DFT-HSE06 run on monazite-type calcium selenate, neutral O vacancy (site 1 of 4), 24-atom supercell finished: theoretical widest gap near the Fermi level = 5.021 eV, theoretical gap between filled and empty levels = 5.021 eV
DFT-HSE06 run on monoclinic ordered AlAs0.4Sb0.6 (Cm) finished: theoretical widest gap near the Fermi level = 1.649 eV, theoretical gap between filled and empty levels = 1.649 eV
DFT-r2SCAN run on K2MgC2O6 (R-3m), neutral C vacancy, 44-atom cell finished: theoretical widest gap near the Fermi level = 2.509 eV, theoretical gap between filled and empty levels = 0.000 eV
DFT-HSE06 run on rhombohedral BeZn4Te5 (R3m), Ga incorporated on the Zn sublattice (site 3 of 4), substituted fraction x = 1/16 (remark: doubtful) finished: theoretical widest gap near the Fermi level = 1.276 eV, net spin moment of the cell = 0.500 μB, largest spin moment on one atom = 0.126 μB
GW (G₀W₀@r²SCAN) run on monoclinic MgMnBi2S4Cl2 (C2/m), neutral S vacancy (4-fold site), 30-atom supercell (remark: not the ground state) finished: theoretical widest gap near the Fermi level = 1.789 eV, theoretical gap between filled and empty levels = 1.789 eV
DFT-PBEsol run on monoclinic Pb5ZnS5Te (Cm), Bi incorporated on the S sublattice (site 1 of 5), substituted fraction x = 1/10 finished: theoretical widest gap near the Fermi level = 0.314 eV
LDA+U run on scheelite-type LuVO4 (I41/a), Bi substituting for Lu, 1 in 8 finished: theoretical widest gap near the Fermi level = 2.610 eV, theoretical gap between filled and empty levels = 2.610 eV; vs experiment: undoped LuVO4 (I41/amd): band gap = 3.8 eV (single crystal)
DFT-HSE06 run on monoclinic caesium uranyl chloride (C2/m), neutral U vacancy, 36-atom supercell finished: theoretical widest gap near the Fermi level = 1.868 eV, theoretical gap between filled and empty levels = 1.059 eV
DFT-HSE06 run on tetragonal ordered In0.4Al0.6P (I-4m2), Sn incorporated on the P sublattice (next to 4 In), substituted fraction x = 1/25 finished: theoretical widest gap near the Fermi level = 1.403 eV, theoretical gap between filled and empty levels = 0.000 eV, net spin moment of the cell = 1 μB, largest spin moment on one atom = 0.172 μB
DFT-HSE06 run on rhombohedral NiB2SiO6 (R-3), Fe incorporated on the Ni sublattice, substituted fraction x = 1/7 (remark: doubtful) finished: theoretical widest gap near the Fermi level = 3.502 eV
r²SCAN+rVV10 run on titanium(IV) oxide-II (Pbcn), Mn incorporated on the Ti sublattice, substituted fraction x = 1/8 finished: theoretical widest gap near the Fermi level = 1.982 eV, theoretical gap between filled and empty levels = 1.982 eV; vs experiment: TiO2 (Pbcn): band gap = 3.18 eV (powder, nanostructure, valence-loss EELS and UV-VIS diffuse reflectance)
DFT-HSE06 run on monoclinic LiBaBO3 (P2_1/c), Ge incorporated on the B sublattice, substituted fraction x = 1/8 finished: theoretical widest gap near the Fermi level = 2.209 eV, theoretical gap between filled and empty levels = 2.143 eV, net spin moment of the cell = 1 μB, largest spin moment on one atom = 0.122 μB
DFT-HSE06 run on tetragonal MgGa2SnN4 (I-42m) finished: theoretical widest gap near the Fermi level = 2.433 eV, theoretical gap between filled and empty levels = 2.433 eV
DD-PBE0 run on tetragonal ScGe2TaO8 (I-4m2), Cl incorporated on the O sublattice (site 1 of 2), substituted fraction x = 1/32 finished: theoretical widest gap near the Fermi level = 2.525 eV, theoretical gap between filled and empty levels = 2.323 eV, net spin moment of the cell = 1 μB, largest spin moment on one atom = 0.131 μB
DFT-HSE06 run on tetragonal AgCuAsO4 (I-4), neutral Ag-on-Cu antisite defect, 28-atom supercell (remark: doubtful) finished: theoretical widest gap near the Fermi level = 1.108 eV, theoretical gap between filled and empty levels = 0.916 eV, net spin moment of the cell = 4 μB
DFT-HSE06 run on cubic Cs2RbAsF6 (Fm-3m), In incorporated on the As sublattice, substituted fraction x = 1/4 finished: theoretical widest gap near the Fermi level = 5.170 eV, theoretical gap between filled and empty levels = 5.170 eV
DFT-r2SCAN run on PtSiSb (Pbca) finished: theoretical widest gap near the Fermi level = 0.247 eV, theoretical gap between filled and empty levels = 0.247 eV
MS-PBEl run on Cs2AuSb (Cmcm), neutral Sb vacancy, 32-atom cell finished: theoretical widest gap near the Fermi level = 0.812 eV, theoretical gap between filled and empty levels = 0.000 eV
r²SCANh run on rhombohedral In2Ga5PAs6 (R3m), neutral O interstitial defect, 42-atom supercell finished: theoretical widest gap near the Fermi level = 0.918 eV, theoretical gap between filled and empty levels = 0.918 eV
PBE0 run on trigonal ordered GaP0.75Sb0.25 (P3m1), neutral P vacancy (site 3 of 3), 32-atom supercell finished: theoretical widest gap near the Fermi level = 0.323 eV, theoretical gap between filled and empty levels = 0.000 eV
DFT-PBEsol run on LaPbSbO6 (P312), neutral H interstitial, 27-atom cell finished: theoretical widest gap near the Fermi level = 1.529 eV, theoretical gap between filled and empty levels = 0.000 eV
LMBJ run on orthorhombic Ga2Al5N7 (Imm2) finished: theoretical widest gap near the Fermi level = 4.338 eV, theoretical gap between filled and empty levels = 4.338 eV
DD-r²SCANH run on trigonal ordered In0.25Ga0.625Al0.125P (P3m1), neutral In-on-Ga antisite defect (site 3 of 5), 48-atom supercell finished: theoretical widest gap near the Fermi level = 1.693 eV, theoretical gap between filled and empty levels = 1.693 eV
DFT-HSE06 run on orthorhombic Bi3InS6 (Cmc2_1), F incorporated on the S sublattice (site 1 of 4), substituted fraction x = 1/24 finished: theoretical widest gap near the Fermi level = 1.804 eV, theoretical gap between filled and empty levels = 0.000 eV